Compound & Symmetry & Case & Functional & Remark & Cell volume per atom [A^3/atom] & experimental value \\
\hline
ordered CdS$_{0.4}$Se$_{0.2}$Te$_{0.4}$ & R3m & [0001] axis strained uniaxially by -2.25% & PET-MAD-S 1.6 (machine-learned potential) & - & 29.5 & - \\
TaMoC$_{2}$ & R$\bar{3}$m & - & PBE & - & 10.8 & - \\
ordered W$_{0.75}$Mo$_{0.25}$STe & Pm & - & r2SCAN+D3(BJ) & - & 22.4 & - \\
Nb$_{2}$Ru$_{4}$CuAl$_{3}$ & Amm2 & +1.6% isotropic strain within the (010) plane & LDA & - & 14.1 & - \\
lithium niobate & Pm$\bar{3}$m & - & PBEsol & - & 12.1 & LiNbO3 (R3c): volume = 10.62 Å³/atom (293 K, diffraction) \\
sodium ferrite & C2/m & - & CHGNet 0.3.0+D3(BJ) (machine-learned potential) & doubtful & 10.6 & NaFeO2 (Pna21): volume = 13.60 Å³/atom (diffraction) \\
La$_{2}$YAlO$_{6}$ & Amm2 & - & revPBE & - & 14.8 & - \\
KNaMgF$_{4}$ & I4mm & -3.6% isotropic strain within the (001) plane & SevenNet-l3i5 (machine-learned potential) & - & 13.7 & - \\
AlGa$_{2}$As$_{3}$ & P3m1 & - & PBEsol & - & 22.8 & - \\
Ta2NbN3 & Imm2 & +3.6% uniaxial strain along [001] & PET-OMat-S (machine-learned potential) & - & 11.2 & - \\
Sn4Se5S3 & Cm & +1.5% uniaxial strain along [001] & MACE-MPA-0+D3(BJ) (machine-learned potential) & - & 24.6 & - \\
wurtzite CdO & P63mc & - & PBEsol & - & 16.3 & CdO (Fm-3m): volume = 12.94 Å³/atom (diffraction) \\
ordered Sc$_{0.75}$Al$_{0.25}$N & Cmmm & -0.8% isotropic strain within the (001) plane & PBEsol & - & 10.4 & - \\
ordered Si$_{0.5}$Ge$_{0.5}$ & Cm & -3% isotropic strain within the (010) plane & Tersoff (force field) & - & 20.3 & - \\
LaLuAl$_{2}$O$_{6}$ & I$\bar{4}$2m & -2.4% isotropic strain within the (100) plane & PBEsol & - & 10.0 & - \\
NbMoN$_{2}$ & P$\bar{3}$m1 & - & PBEsol & - & 10.1 & - \\
MgZn4S4Se & R3m & +1.5% uniaxial strain along [0001] & PBEsol & doubtful: the cell isn't fully relaxed & 20.9 & - \\
TlPbCl2Br & Pmma & at 1.5 GPa & SevenNet-l3i5 (machine-learned potential) & - & 34.1 & - \\
tantalum pentoxide & Cmmm & - & SevenNet-0 (machine-learned potential) & - & 14.1 & Ta2O5 (Pmmm): volume = 12.73 Å³/atom (diffraction) \\
BiCoO3 & R3c & - & PBEsol & - & 10.9 & - \\
CaMnS$_{2}$ & R3m & - & LDA & not the ground state & 24.4 & - \\
PtNiGeSi & Pmn2$_{1}$ & - & SevenNet-l3i5 (machine-learned potential) & - & 14.5 & - \\
Cu$_{2}$CdSnO$_{4}$ & C2/m & -2.4% isotropic strain within the (100) plane & PBEsol & - & 13.5 & - \\
LaPt$_{2}$GeGa & Pmm2 & - & PET-MAD-S 1.6 (machine-learned potential) & - & 19.5 & - \\
WZrS$_{3}$Se & P3m1 & at p = 6 GPa & GFN1-xTB (tight binding) & - & 17.8 & - \\
GaAlTe$_{3}$ & C2/m & - & PET-MAD-S 1.6 (machine-learned potential) & - & 29.1 & - \\
ordered W$_{0.5}$Mo$_{0.5}$N & P3m1 & - & LDA & - & 11.4 & - \\
Zr2TiNiSi4 & Pm & -3% biaxial strain in the (010) plane & PBEsol & - & 15.1 & - \\
Li$_{2}$VBiO$_{6}$ & R3 & - & r2SCAN+rVV10 & - & 10.8 & - \\
β-thallium & - & - & MACE-MPA-0 (machine-learned potential) & - & 31.7 & volume = 29.25 Å³/atom (diffraction) \\
ordered Hg$_{0.5}$Zn$_{0.5}$Se$_{0.25}$S$_{0.25}$Te$_{0.5}$ & Pmm2 & - & PW91 & - & 29.7 & - \\
Li3Au & Fm-3m & - & PW91 & - & 15.7 & volume = 15.64 Å³/atom (diffraction) \\